With LDA, we obtain for SO3 (space group R-3c) a theoretical band gap Eg of 1.7 eV.

When bulk AgCl (Fm-3m) is measured, the band gap is 3.2 eV (indirect). Calculations on the (001) surface of rock-salt AgCl (space group Fm-3m) (21.8 Å film) with WC yield a theoretical band gap Eg of 0.8 eV.

Calculations on the (11-20) face of GaAlAsSb (space group R3m) (6.3 Å thin film) with HSE06@PBE yield a theoretical band gap Eg of 0.7 eV.

With PBEsol0, we obtain for PbSnP2 (space group P3m1) a theoretical band gap Eg of 1.8 eV.

With HSE06, we obtain for the (11-20) face of MnZnS2 (space group P3m1) (3.8 Å thin film) (remark: not the ground state) a theoretical band gap Eg of 3.1 eV.

With PBEsol, we obtain for the (001) face of scheelite-type HfGeO4 (7.9 Å thin film) a theoretical band gap Eg of 3.6 eV.

In experiments on TaSi2 (P6422), the band gap is 0 eV (a metal, no gap). Calculations on hexagonal TaSi2 with vdW-DF2 yield a theoretical band gap Eg of 0.0 eV.

With HSEsol, we obtain for Sc2InN3 (space group C2/m) a theoretical band gap Eg of 2.6 eV.

With HSE06, we obtain for In2Al2AsSb3 (space group Amm2) a theoretical band gap Eg of 0.6 eV.

Calculations on the (0001) face of beta-Ge3N4 (space group P63/m) (7.8 Å thin film) with PBE0@PBE yield a theoretical band gap Eg of 2.5 eV.

With PBE, we obtain for the (100) face of NbCrN (space group P4/nmm) (6.0 Å thin film) (remark: doubtful) a theoretical band gap Eg of 0.0 eV.

Calculations on the (11-20) face of Zn2SSe (space group P3m1) (7.8 Å thin film) with revTPSS yield a theoretical band gap Eg of 2.7 eV.

Calculations on the (110) face of Li2MgTl (space group Fm-3m) (9.4 Å thin film) with optB86b-vdW yield a theoretical band gap Eg of 0.0 eV.

When TaNO (P21/c) is measured, the band gap is 2.29 eV. Calculations on beta-TaNO (space group P21/c) with TPSS yield a theoretical band gap Eg of 2.0 eV.

With PBE0@PBE, we obtain for the (010) surface of Cd2HgSTe2 (space group Imm2) (8.9 Å film) a theoretical band gap Eg of 2.3 eV.

With PBEsol, we obtain for the (100) face of YSc2In3N6 (space group C2/m) (9.8 Å thin film) a theoretical band gap Eg of 0.0 eV.